First-principles data

cubic BaZrO3 (Pm-3m) (Pm-3m starting model) was studied in DFT (PBEsol), where its density equals 6.277 g/cm^3, its average nearest-neighbour interatomic distance equals 2.264 Å, its cell parameter a equals 4.182 Å and its smallest separation between any zirconium atom and another atom equals 2.091 Å. Experiment gives BaZrO3 (Pm-3m) a density of 6.26 g/cm³ (cubic, theoretical (X-ray) density) and a = 4.193 Å (cubic perovskite).
C34H54Se2 (P-1) was studied in HSE06+D3, where its density equals 1.371 g/cm^3, its average nearest-neighbour interatomic distance equals 1.130 Å, its cell parameter a equals 4.092 Å, its b-axis lattice constant equals 6.084 Å, its cell parameter along the c axis equals 30.64 Å and its average Se-site bond length (2 nearest neighbors) equals 1.881 Å.
Within r²SCAN+D3(BJ), ZrOTe (P63mc) is found to have a density of 6.644 g/cm^3, an average nearest-neighbour interatomic distance of 2.407 Å, a cell parameter a of 3.640 Å, a cell parameter along the c axis of 10.23 Å and an average O-site bond length (3 nearest neighbors) of 2.147 Å.
Within r2SCAN meta-GGA, SrNbF6 (Fm-3m) (uniaxially strained by -1.2% along [110]) is found to have a density of 2.888 g/cm^3, an average nearest-neighbour interatomic distance of 2.034 Å, a minimum first-shell distance around F of 1.980 Å, a longest F–X distance (X = first-shell neighbor) of 1.981 Å and an average transverse strain of 0.532 %.
Within r²SCAN+D3(BJ), NbO2 (P-6m2) is found to have a density of 5.652 g/cm^3, an average nearest-neighbour interatomic distance of 2.069 Å, a cell parameter a of 2.959 Å, a cell parameter along the c axis of 19.35 Å and an average O-site bond length (3 nearest neighbors) of 2.069 Å. Measurements on NbO2 (I41/a) find a density of 5.9 g/cm³ (single crystal, 293 K).
Within HSE06 hybrid DFT, NiMn2NbO6 (P1) is found to have a density of 5.459 g/cm^3, an average nearest-neighbour interatomic distance of 1.940 Å, a cell parameter a of 5.080 Å, a b-axis lattice constant of 5.152 Å, a cell parameter along the c axis of 5.503 Å and an average Ni-site bond length (6 nearest neighbors) of 2.116 Å.
UMo2 (Cmcm) was studied in r2SCAN meta-GGA, where its density equals 12.98 g/cm^3, its average nearest-neighbour interatomic distance equals 2.665 Å, its cell parameter a equals 6.065 Å, its b-axis lattice constant equals 8.925 Å, its cell parameter along the c axis equals 8.126 Å and its average Mo-site bond length (first coordination sphere) equals 2.831 Å.
BaAuZn2Ga (I4mm) was studied in r2SCAN meta-GGA, where its density equals 7.998 g/cm^3, its average nearest-neighbour interatomic distance equals 2.781 Å, its cell parameter a equals 4.581 Å, its cell parameter along the c axis equals 10.58 Å and its average Ga-site bond length (5 nearest neighbors) equals 2.609 Å.
Within r2SCAN meta-GGA, CuAl2O4 (Fd-3m) (uniaxially strained by +1% along [001]) is found to have a density of 4.592 g/cm^3, an average nearest-neighbour interatomic distance of 1.912 Å, a minimum first-shell distance around Al of 1.905 Å, a longest Al–X distance (X = first-shell neighbor) of 1.908 Å and an average transverse strain of -0.571 %. In experiments on unstrained CuAl2O4 (spinel, Fd-3m), the density is 4.625 g/cm³ (X-ray density).
BeAg2PbSe4 (I-4) was studied in r2SCAN meta-GGA, where its density equals 6.144 g/cm^3, its average nearest-neighbour interatomic distance equals 2.398 Å, its cell parameter a equals 5.997 Å, its cell parameter along the c axis equals 11.24 Å and its average Pb-site bond length (4 nearest neighbors) equals 2.689 Å.
BaIrAlO6 (P-31c) was studied in r2SCAN meta-GGA, where its density equals 5.862 g/cm^3, its average nearest-neighbour interatomic distance equals 1.982 Å, its cell parameter a equals 5.102 Å and its cell parameter along the c axis equals 11.38 Å.
Within DFT (PBEsol), Mo7Ni3 (C2/m) is found to have a density of 10.20 g/cm^3, an average nearest-neighbour interatomic distance of 2.603 Å, a cell parameter a of 13.64 Å, a b-axis lattice constant of 3.864 Å, a cell parameter along the c axis of 5.349 Å and a lattice angle β of the conventional cell of 101.7 deg.
CoIrNi2Cu2 (C2/m) was studied in DFT (PBEsol), where its density equals 11.98 g/cm^3, its average nearest-neighbour interatomic distance equals 2.470 Å, its cell parameter a equals 10.95 Å, its b-axis lattice constant equals 2.547 Å, its cell parameter along the c axis equals 5.061 Å and its lattice angle β of the conventional cell equals 103.2 deg.
AlMoCo10 (R-3) was studied in DFT (PBEsol), where its density equals 9.120 g/cm^3, its average nearest-neighbour interatomic distance equals 2.455 Å, its cell parameter a equals 4.309 Å, its cell parameter along the c axis equals 24.20 Å and its average Al-site bond length (12 nearest neighbors) equals 2.482 Å.
Within r2SCAN meta-GGA, Li2TaO3 (C2/c) is found to have a density of 7.419 g/cm^3, an average nearest-neighbour interatomic distance of 2.028 Å, a cell parameter a of 5.273 Å, a b-axis lattice constant of 8.710 Å, a cell parameter along the c axis of 5.082 Å and a lattice angle β of the conventional cell of 111.3 deg.
Within r2SCAN meta-GGA, Zr2TaVGe2 (Immm) is found to have a density of 8.758 g/cm^3, an average nearest-neighbour interatomic distance of 2.703 Å, a cell parameter a of 3.690 Å, a b-axis lattice constant of 3.898 Å, a cell parameter along the c axis of 14.75 Å and an average Zr-site bond length (5 nearest neighbors) of 2.784 Å.
Y2Ir6B (Fm-3m) ((001) biaxial strain, ε = +1%) was studied in r2SCAN meta-GGA, where its density equals 15.97 g/cm^3, its average nearest-neighbour interatomic distance equals 2.299 Å, its minimum first-shell distance around B equals 2.112 Å, its longest B–X distance (X = first-shell neighbor) equals 2.138 Å and its out-of-plane strain normal to (001) equals -0.866 %.
CsAgC2 (P42/mmc) was studied in r2SCAN meta-GGA, where its density equals 3.633 g/cm^3, its average nearest-neighbour interatomic distance equals 1.994 Å, its cell parameter a equals 5.273 Å, its cell parameter along the c axis equals 8.708 Å and its average Ag-site bond length (2 nearest neighbors) equals 2.015 Å. Experiment gives it a = 5.247 Å.
Within r2SCAN meta-GGA, Nb5Ga2C3 (R-3m) is found to have a density of 7.712 g/cm^3, an average nearest-neighbour interatomic distance of 2.317 Å, a cell parameter a of 3.129 Å, a cell parameter along the c axis of 48.76 Å and an average Nb-site bond length (first coordination sphere) of 2.201 Å.
Cs2NaSbF6 (Fm-3m) was studied in HSE06 hybrid DFT, where its density equals 4.542 g/cm^3, its average nearest-neighbour interatomic distance equals 2.427 Å, its cell parameter a equals 9.154 Å and its average Na-site bond length (6 nearest neighbors) equals 2.374 Å.
Within r2SCAN meta-GGA, TaRu4 (I4/m) is found to have a density of 13.42 g/cm^3, an average nearest-neighbour interatomic distance of 2.631 Å, a cell parameter a of 6.137 Å, a cell parameter along the c axis of 3.844 Å and an average Ru-site bond length (12 nearest neighbors) of 2.731 Å.
Au2InGaTe4 (I-42m) was studied in r2SCAN meta-GGA, where its density equals 7.136 g/cm^3, its average nearest-neighbour interatomic distance equals 2.706 Å, its cell parameter a equals 6.324 Å, its cell parameter along the c axis equals 12.67 Å and its average Au-site bond length (4 nearest neighbors) equals 2.723 Å.
CaCoNiSiGe (P4mm) was studied in r2SCAN meta-GGA, where its density equals 5.528 g/cm^3, its average nearest-neighbour interatomic distance equals 2.438 Å, its cell parameter a equals 3.950 Å, its cell parameter along the c axis equals 19.90 Å and its average Ni-site bond length (4 nearest neighbors) equals 2.305 Å.
Cd3Mg3SSe5 (Cm) was studied in HSE06 hybrid DFT, where its density equals 4.286 g/cm^3, its average nearest-neighbour interatomic distance equals 2.566 Å, its cell parameter a equals 22.07 Å, its b-axis lattice constant equals 4.256 Å, its cell parameter along the c axis equals 6.904 Å and its lattice angle β of the conventional cell equals 90.01 deg.